Computed values

Task: estimate the PBEsol+DMFT at 600 K result for MnAl3N4 (space group Cm) (double counting: following, kelvin: 600).
Answer: magnetic-ion contribution to the states at the poorer edge of the DMFT gap (0 if there is no gap or a wide band sets it) 0.00 %

Q: What does r2SCAN give for tetragonal V₇Mn₅C₄ (space group P4/mmm)?
A: The E_form is -0.38 eV/atom.

Task: estimate the r²SCAN+rVV10 result for monoclinic Au₄Bi₂S (space group P2₁/m).
Answer: E_form -0.03 eV/atom

Task: estimate the HSE06 result for NbV7O8 (space group Cmm2).
Answer: computed bandgap 2.05 eV

Q: What does r2SCAN give for triclinic Sc₂Mn₅ (space group P1)?
A: The E_form is -0.10 eV/atom.

Q: What does r²SCAN+rVV10 give for trigonal CSb₃ (space group P321)?
A: The net magnetization is 0.00 μ_B/atom.

Task: estimate the an optimally tuned hybrid with spin-orbit coupling result for Ba2YTaO6 (space group I4/m).
Answer: computed bandgap 5.69 eV
In experiments on Ba2YTaO6 (Fm-3m), the band gap is 4.6 eV (powder, diffuse reflectance).

Task: estimate the r2SCAN result for CuO (space group Cccm).
Answer: mass per unit volume 6.77 g/cm³, formation energy ΔE_cp relative to the most competing phases 98 meV/atom and cohesive energy E_c 4.04 eV/atom
In experiments on CuO (C2/c), the cohesive energy is 741 kJ/mol (heats of formation). In experiments on CuO (monoclinic, C2/c), the density is 6.45 g/cm³ (293 K).

Q: What does r2SCAN give for TiIn2Sn (space group Pmma)?
A: The V/N is 22.5 Å³ per atom.

Q: What does r2SCAN give for orthorhombic Pa₂CrSi₂ (space group Amm2)?
A: The computed bandgap is 0.00 eV.

Q: What does r2SCAN give for orthorhombic NiCuSi₂ (space group Pmc2₁) (without spin polarization)?
A: The mass per unit volume is 5.78 g/cm³, the cohesive energy E_c is 4.61 eV/atom and the electronic DOS g(E_F) is 0.348 per eV per atom.

Q: What does r2SCAN give for the tetragonal CrTh₂N₄ (101) surface (space group I4/mmm)?
A: The electron work function is 3.93 eV.